Simulation summary

Formula, Symmetry, System, Method, Remark, Result, measured
AuBaAs, "P6_3/mmc, no. 194", -, PBEsol, -, optical reflectivity at a wavelength of 589 nm 51.93 %; index of refraction at 589 nm 3.325; extinction coefficient at 589 nm 2.993; index of refraction at 193 nm 1.541; extinction coefficient at 193 nm 1.721, -
IrNbSi, "Pnma, no. 62", -, HSE12, -, average volume per atom 14.6 Å³/atom, volume = 14.76 Å³/atom (diffraction)
Cd3Tm, "Pm-3m, no. 221", -, CHGNet 0.3.0 (machine-learned potential), -, average volume per atom 23.5 Å³/atom, Cd3Tm (Cmcm): volume = 22.60 Å³/atom (diffraction)
FrCdAs, P-6m2, -, r²SCAN, -, crystal density 6.251 g/cm3; mean nearest-neighbour distance 3.096 Å; cell parameter a 4.582 Å; unit-cell edge length c 5.995 Å; mean Cd–neighbor distance (3 nearest neighbors) 2.645 Å, -
zinc-blende ScN, F-43m, -, PBEsol, -, compression modulus 149 GPa, "ScN (Fm-3m): bulk modulus = 221 GPa (powder, synchrotron XRD in a diamond anvil cell to 53.9 GPa)"
Ti2Co2SiGe, P21/m, 2 + 2 superlattice, rSCAN, doubtful: it includes the strain energy of another functional's geometry, formation enthalpy -0.68 eV per atom, -
wurtzite-derived Mg2PN3, -, -, PBEsol, -, median photon energy of the optical transitions 8.793 eV, -
AgCdInS3, Cm, -, PET-OMat-S (machine-learned potential), -, compression modulus 51 GPa, -
germanium diselenide, "P2_1/c, no. 14", -, MACE-MPA-0+D3(BJ) (machine-learned potential), -, average volume per atom 26.8 Å³/atom, -
Zn2STe, I-42d, -, HSE06, -, calculated bandgap energy 2.42 eV, ZnS0.5Te0.5 (alloy): band gap = 2.36 eV
Heusler Fe2MnSi, -, -, LDA, -, DOS near E_F (about ±0.4 eV) 0.905 states/eV per atom; largest atomic spin magnetic moment 2.267 μ_B, -
SnMg2GeO6, "Amm2, no. 38", "m/n superlattice, m = 2, n = 2", r²SCAN, -, crystal density 5.596 g/cm3; mean nearest-neighbour distance 1.984 Å; cell parameter a 14.37 Å; unit-cell parameter b 2.908 Å; unit-cell edge length c 9.544 Å; mean Ge–neighbor distance (6 nearest neighbors) 1.928 Å, -
Al2HgAgO4, "P-6m2, no. 187", -, SevenNet-l3i5 (machine-learned potential), -, average volume per atom 12.0 Å³/atom, -
CdSiN2, I-42d, -, LAK, -, average volume per atom 12.1 Å³/atom, -
Hg2Zn3MgTeSSe4, "Cm, no. 8", "m/n superlattice, m = 1, n = 1", PET-OMAD-S (machine-learned potential), -, compression modulus 53 GPa, -
Na2SrS2, P-3m1, -, PET-OMat-S (machine-learned potential), -, compression modulus 36 GPa, -